Calculated properties

With PBE+D3(BJ), we obtain for ordered GaSe₀.₅S₀.₅ (P-6m2) a lowest optical phonon frequency at Γ (imaginary shown as negative) of 21.23 cm-1.

Calculations on KNaCoF5 (C2/m) with PBE+U yield a volume of 14.4 Å3/atom.

With r2SCAN meta-GGA, we obtain for MoO₉W₂ (P-3m1) ((11-20) biaxial strain, ε_∥ = +2.4%, ε_⊥ = 0) (remark: doubtful) a hole eff. mass (directional harmonic avg.) of 1.775 m_e.

With optB88-vdW, we obtain for GaLi₂Rh (F-43m) (remark: without LO-TO splitting) a highest-frequency Γ mode without LO–TO splitting of 421 cm-1.

With GLLB-SC, we obtain for TiZrS4 (P3m1) (+0.75% uniaxial strain along [11-20]) (remark: doubtful) an average electron effective mass of 0.98 m_e.

Calculations on NbO₈Rb₃ (I-42m) with DFT-LDA (remark: doubtful) yield a hole eff. mass (directional harmonic avg.) of 4.324 m_e.

With optB88-vdW, we obtain for Se₄SnW (P3m1) (at the lattice parameters of WSnS₄) an electronic DOS in a window of about ±0.2 eV centered on the Fermi energy of 0.246 states/eV per atom.

With HSE06 hybrid DFT, we obtain for 2H-copper indium oxide (P6₃/mmc) a calculated E_g of 1.50 eV.

Calculations on KCuO (P63/mmc) with SevenNet-0 (machine-learned potential) yield a lowest optical phonon frequency at Γ (imaginary shown as negative) of -34.04 cm-1.

Calculations on ordered Si₀.₅Ge₀.₅ (Cm) with DFT (PBEsol) yield a length of lattice vector a of 10.93 Å, a lattice parameter b of 3.919 Å, a c lattice constant of 12.94 Å, a calculated density of 3.621 g/cc, an average nearest-neighbor distance of 2.386 Å and a lattice parameter β (conventional cell) of 90.51 °.

Calculations on Sc3InN4 (C2/m) (-0.5% biaxial strain in the (001) plane) with DFT (PBEsol) yield a longest center-to-vertex distance in the Sc coordination polyhedron of 2.283 Å and an ε_zz (z normal to the (001) plane) of 0.272 %.

Calculations on a freestanding sheet of PtS₄Sn with SCAN yield an electron affinity of 4.79 eV.

Calculations on BaCaO₆Ti₂ (Amm2) with r2SCAN meta-GGA yield a hole eff. mass (directional harmonic avg.) of 1.311 m_e.

Calculations on ordered AlP₀.₅As₀.₅ (R3m) with PET-OMAD-S (machine-learned potential) yield an elastic stiffness c44 of 34.28 GPa.

With WC, we obtain for Al2PSb (R3m) (-1% uniaxial strain along [0001]) an average electron effective mass of 0.14 m_e.

With DFT (PBEsol), we obtain for Hf₂N₅W₂ (C2/m) (+4.5% (001) biaxial strain) an electronic DOS in a window of about ±0.2 eV centered on the Fermi energy of 0.259 states/eV per atom.

With WC, we obtain for ferrous fluoride (P4₂/mnm) a volume of 11.9 Å3/atom. As measured, FeF2 (P42/mnm) has a volume of 12.17 Å³/atom (diffraction).

Calculations on a freestanding sheet of Cl₆NiRu with DFT-LDA yield an electron affinity of 5.83 eV.

With LDA (VWN), we obtain for TiPtS4 (P2/m) (at 1.5 GPa) a calculated E_g of 0.00 eV.

Calculations on ordered Mg₀.₄Zn₀.₆O (Imm2) (-3% (010) biaxial strain) with DFT (PBEsol) yield an average electron effective mass of 0.25 m_e.

Calculations on ordered In₀.₅Ga₀.₅Se (I4/mcm) (+2.4% [100] uniaxial strain, lateral dimensions fixed) with DFT-LDA yield an average nearest-neighbor distance of 2.592 Å, a shortest In–neighbor distance in the first coordination shell of 3.104 Å and a longest center-to-vertex distance in the In coordination polyhedron of 3.340 Å.

Calculations on GaO₆Sc₃ (R3) (+2% (0001) biaxial strain) with rev-vdW-DF2 yield a hole eff. mass (directional harmonic avg.) of 1.176 m_e.

Calculations on ordered WS₁.₇₅Se₀.₂₅ (P3m1) (+0.8% (0001) biaxial strain) with DFT (PBE) yield a calculated E_g of 0.71 eV.

Calculations on indium(III) nitride with r2SCAN meta-GGA yield a G_VRH of 56.50 GPa, an E_Hill of 149.4 GPa, an elastic stiffness c11 of 223.2 GPa, an elastic stiffness c12 of 110.7 GPa, an elastic stiffness c13 of 91.41 GPa and an elastic stiffness c33 of 227.9 GPa. Experiment gives it a C12 of 104 GPa (298 K). Experiment gives InN (P63mc) a C11 of 225 GPa (film, grazing-incidence inelastic x-ray scattering), a C13 of 108 GPa (film, grazing-incidence inelastic x-ray scattering) and a C33 of 265 GPa (film, grazing-incidence inelastic x-ray scattering).